Simulation summary

In experiments on unstrained BiO2 (C2/c), the optical gap is 2.0 eV (at an unstated temperature).
Task: estimate the HLE16 result for monoclinic bismuth dioxide (BiO2) (space group C2/c, monoclinic) (+3% biaxial strain in the (100) plane, other dimensions held).
Answer: calculated band gap Eg 0.96 eV

Q: What does r²SCAN give for monoclinic SrAuO2 (space group C2/m, monoclinic)?
A: The calculated band gap Eg is 1.77 eV.

Measurements on ZrS3 (P21/m) at ambient pressure find an optical gap of 2.0 eV (rounded literature value).
Q: What does DD-r2SCANH give for orthorhombic zirconium trisulfide (ZrS3) (space group Cmcm, orthorhombic) (at 3 GPa)?
A: The calculated band gap Eg is 1.81 eV.

Q: What does HSE06 give for cubic Pd3In (space group Pm-3m, cubic) (+2.4% biaxial strain in the (110) plane)?
A: The calculated band gap Eg is 0.00 eV.

Task: estimate the LDA result for K2NiF4-type dicalcium silicate (space group I4/mmm, tetragonal) (at 4 GPa).
Answer: calculated band gap Eg 4.18 eV

When WSSe (P3m1) is measured, the optical gap is 1.9 eV (film, 1 layer, 0 K, photoluminescence).
Q: What does HSE06 give for hexagonal WSSe (space group P-6m2, hexagonal) (-1% biaxial strain in the (0001) plane)?
A: The calculated band gap Eg is 1.41 eV.

Task: estimate the r2SCAN+D3(BJ) result for triclinic nitrogen dioxide (NO2) (space group P-1, triclinic) (at 3 GPa).
Answer: calculated band gap Eg 2.54 eV

Q: What does SCAN give for triclinic ordered KSbTe0.5Se1.5 (space group P1, triclinic) (on the lattice of Rb2Sb2TeSe3)?
A: The calculated band gap Eg is 1.49 eV.

Task: estimate the r2SCAN+SOC result for Zr4SSe6Te (space group P3m1).
Answer: calculated band gap Eg 0.00 eV

Q: What does GW (G₀W₀@HSE06) give for trigonal Na2PtC6N6 (space group P-31m, trigonal)?
A: The calculated band gap Eg is 9.53 eV.

Task: estimate the PBEsol+DMFT result for cubic Na2LiNiH6 (space group Fm-3m, cubic) (at 6 GPa).
Answer: calculated band gap Eg 0.00 eV

Q: What does mBJ give for Heusler TiFe2Ge?
A: The calculated band gap Eg is 0.82 eV.

Task: estimate the HSE06 result for orthorhombic IrIn2BiO8 (space group Cmmm, orthorhombic) (+0.8% biaxial strain in the (001) plane).
Answer: calculated band gap Eg 1.39 eV

Q: What does HSE06@PBE give for cubic Ca2ZnWO6 (space group Fm-3m, cubic)?
A: The calculated band gap Eg is 4.85 eV.

Task: estimate the HSE06 result for monoclinic ordered MoTe1.25S0.75 (space group Cm, monoclinic) (+1.5% shear strain between [001] and [010]).
Answer: calculated band gap Eg 1.07 eV

Q: What does HSE06 give for monoclinic SrCaV2O7 (space group C2, monoclinic) (on the lattice of CaCdV2O7)?
A: The calculated band gap Eg is 5.05 eV.